Computed values

formula  symmetry  system  measured  functional  volume [Å³ per atom]
monoclinic Zn₂Ge₃  C2/m, no. 12  -  -  HSE12s  18.0
hcp Ni  P6₃/mmc, no. 194  -  Ni (Fm-3m): volume = 10.94 Å³/atom (diffraction)  r²SCAN  10.6
trigonal Hf₂TaZrS₈  P3m1, no. 156  -  -  rVV10  22.1
hexagonal Ti₂TaC  P6₃/mmc, no. 194  at 15 gigapascals  -  HSE  13.2
monoclinic TiMnTe₄  C2/m, no. 12  (100)-plane biaxial strain: +1.6%  -  rev-vdW-DF2  26.3
monoclinic VPtS₄  P2/m, no. 10  -  -  rev-vdW-DF2  18.1
hexagonal MgTl₂P₂  P6₃/mmc, no. 194  -  -  PET-OMAD-S (machine-learned potential)  23.8
orthorhombic K₂PdSe₂  Cmc2₁, no. 36  -  -  MACE-MPA-0 (machine-learned potential)  29.0